Ni, -1.5% uniaxial strain along [111] by MEAM (force field) => volume 11 Å³/atom; vs lab value: unstrained Ni (Fm-3m): volume 10.94 Å³/atom (diffraction)
La₂AgAs₂O (C2/m), +0.8% uniaxial strain along [001] by GGA-PBEsol => volume 22 Å³/atom
TaNb2Mo2W6 (Cm), -2% biaxial strain in the (100) plane by HSE => volume 16 Å³/atom
ordered PbS₀.₇₅Te₀.₂₅ (Amm2) by PET-MAD-S 1.6 (machine-learned potential) => volume 29 Å³/atom
LiBa₂AuAs₂ (P6̄m2) by r²SCAN => volume 28 Å³/atom
VAu (P4/mmm), -1.5% uniaxial strain along [001] by GGA-PBEsol => volume 15 Å³/atom
trirutile MgTa₂O₆, -1.5% uniaxial strain along [110] by HSE => volume 11 Å³/atom; vs lab value: unstrained MgTa2O6 (P42/mnm): volume 11.38 Å³/atom (diffraction)
PAt₃ (R3̄) by rev-vdW-DF2 => volume 38 Å³/atom
TaCrW (P4̄m2) by r²SCAN => volume 16 Å³/atom
In₃AlP₂Sb₂ (Amm2) by GGA-PBEsol => volume 28 Å³/atom
Zn7S3Se4 (Imm2), -1% biaxial strain in the (001) plane by Stillinger-Weber (force field) => volume 21 Å³/atom
LuGaH₄F₂ (I4/mmm) by vdW-DF => volume 15 Å³/atom